First-principles data

Task: estimate the DFT (r2SCAN) result for Zr2Rh (space group I4/mcm).
Answer: a-axis lattice constant 6.492 Å and c-axis lattice parameter 5.652 Å
Measurements on Zr2Rh (I4/mcm) find a = 6.496, c = 5.605 Å.

Task: estimate the DFT (PBEsol) result for CsCl-type AuY.
Answer: a-axis lattice constant 3.551 Å
Measurements on AuY (Pm-3m) find a = 3.559 Å (diffraction).

Q: What does PBE+D3(BJ) give for Ga2TeSe (space group P-6m2, no. 187)?
A: The a-axis lattice constant is 3.934 Å and the c-axis lattice parameter is 16.41 Å.

Task: estimate the DFT (PBEsol) result for Pb2SSe (space group P4/nmm, no. 129).
Answer: a-axis lattice constant 4.245 Å, c-axis lattice parameter 12.03 Å, volumetric mass density 8.047 g cm⁻³, average nearest-neighbor distance ⟨d_NN⟩ 2.957 Å and min. internuclear distance 2.928 Å

Q: What does DFT (PBE) give for Br_{O} (next to 3 Mg and 1 Zn) in ZnMgO2 (space group P3m1, no. 156) (1 in every 16 substituted)?
A: The a-axis lattice constant is 3.353 Å, the c-axis lattice parameter is 10.73 Å, the ⟨d_NN⟩ (dopant site, 4-fold coordination) is 2.473 Å and the ΔV/V (per-atom volumes) is 6.270 %.

Q: What does DFT (PBEsol) give for Cu (space group Fm-3m)?
A: The a-axis lattice constant is 3.562 Å.
In the lab, it shows a = 3.615 Å (fcc).

Task: estimate the PBE+D3(BJ) result for Bi_{Se} in Ga4Te3Se (space group P3m1, no. 156) (1 in every 4 substituted).
Answer: a-axis lattice constant 4.049 Å, c-axis lattice parameter 16.33 Å, ⟨d_NN⟩ (dopant site, 3-fold coordination) 2.698 Å and ΔV/V (per-atom volumes) 1.123 %

Q: What does DFT (PBE) give for P substituting for Si (site 1 of 8) in GeSi4 (space group Cm) (1 in 24)?
A: The a-axis lattice constant is 6.778 Å, the unit-cell parameter b is 3.910 Å, the c-axis lattice parameter is 15.99 Å, the ⟨d_NN⟩ (dopant site, 4-fold coordination) is 2.367 Å and the ΔV/V (per-atom volumes) is -0.639 %.

Task: estimate the DFT (PBE) result for MgSnAs2 (space group R3m).
Answer: a-axis lattice constant 4.337 Å, c-axis lattice parameter 21.05 Å, volumetric mass density 4.255 g cm⁻³, average nearest-neighbor distance ⟨d_NN⟩ 2.612 Å and min. internuclear distance 2.564 Å

Q: What does DFT (PBEsol) give for TiVO4 (space group Pmc21)?
A: The a-axis lattice constant is 3.769 Å, the unit-cell parameter b is 8.710 Å, the c-axis lattice parameter is 5.830 Å, the volumetric mass density is 2.825 g cm⁻³, the average nearest-neighbor distance ⟨d_NN⟩ is 1.816 Å and the mean separation ⟨d⟩ between titanium and its 5 closest neighbors is 1.890 Å.

Q: What does DFT (PBEsol) give for H_{O} (next to 1 Ti) in tetragonal lead(II) titanate (doped with 16.7% hydrogen)?
A: The a-axis lattice constant is 3.919 Å, the c-axis lattice parameter is 3.961 Å, the mean separation between the doped site and its nearest neighbour (NN) is 2.030 Å and the ΔV/V (per-atom volumes) is -3.331 %.

Q: What does DFT (PBE) give for P_{N} in rock salt hafnium(III) nitride (1 in every 16 substituted)?
A: The a-axis lattice constant is 4.593 Å, the ⟨d_NN⟩ (dopant site, 6-fold coordination) is 2.429 Å and the ΔV/V (per-atom volumes) is 3.386 %.

Q: What does DFT (PBE) give for CrB-type nickel monoboride?
A: The a-axis lattice constant is 2.948 Å, the unit-cell parameter b is 7.368 Å and the c-axis lattice parameter is 2.982 Å.
Measurements on it find a = 2.925, b = 7.396, c = 2.966 Å (diffraction, on the paper's own axes).

Task: estimate the rev-vdW-DF2 result for W2Mo2SeTe7 (space group Pm).
Answer: a-axis lattice constant 6.067 Å, unit-cell parameter b 3.505 Å, c-axis lattice parameter 14.02 Å, volumetric mass density 8.535 g cm⁻³, average nearest-neighbor distance ⟨d_NN⟩ 2.686 Å and interaxial angle β in the conventional cell 90.03 deg

Task: estimate the rev-vdW-DF2 result for Ta_{W} (next to 3 Se and 3 Te) in W2SeTe3 (space group P3m1, no. 156) (doped with 12.5% tantalum).
Answer: a-axis lattice constant 3.501 Å, c-axis lattice parameter 13.71 Å, ⟨d_NN⟩ (dopant site, 6-fold coordination) 2.684 Å and ΔV/V (per-atom volumes) 0.414 %

Task: estimate the DFT (PBE) result for Al substituting for Si (site 1 of 2) in MgSiO3 (space group Imm2) (1 in 6).
Answer: a-axis lattice constant 2.834 Å, unit-cell parameter b 10.77 Å, c-axis lattice parameter 5.893 Å, ⟨d_NN⟩ (dopant site, 6-fold coordination) 1.895 Å and ΔV/V (per-atom volumes) 1.759 %